Simulation summary

Q: What does MACE-MPA-0 (machine-learned potential) give for YTiSe [P4/nmm, no. 129]?
A: The volume is 22.7 Å³/atom.

Task: estimate the DFT (PBEsol) result for Ga3Al2AsSb4 [Imm2, no. 44] (-1.5% uniaxial strain along [010]).
Answer: lowest optical phonon at the zone centre (negative if imaginary) 43.66 cm⁻¹

Q: What does DFT-LDA give for VMn2Ga [I4/mmm] (remark: doubtful)?
A: The density of states within about 0.4 eV of the Fermi level is 0.901 states/eV per atom, the spin polarisation near the Fermi level is -58.83 % and the largest spin moment on one atom is 1.446 μB.
Experiment gives VMn2Ga (Fm-3m) an ordered moment of -1.28 μB (for Mn, 295 K, neutron diffraction at room temperature).

Q: What does optPBE-vdW give for body-centered cubic K (+2% biaxial strain in the (001) plane)?
A: The volume is 71.9 Å³/atom.
Experimentally, unstrained K (Im-3m) has a volume of 72.23 Å³/atom (78 K, diffraction).